Calculated properties

orthorhombic MoCrO₄ (space group Cmm2, no. 35) (+2% uniaxial strain along [100]) was studied in PBE, where its atomic volume equals 10.7 Å³ per atom.
Within PBE, B2 YRh (space group Pm3̄m, no. 221) is found to have an atomic volume of 20.3 Å³ per atom. As measured, YRh (Pm-3m) has a volume of 19.77 Å³/atom (diffraction).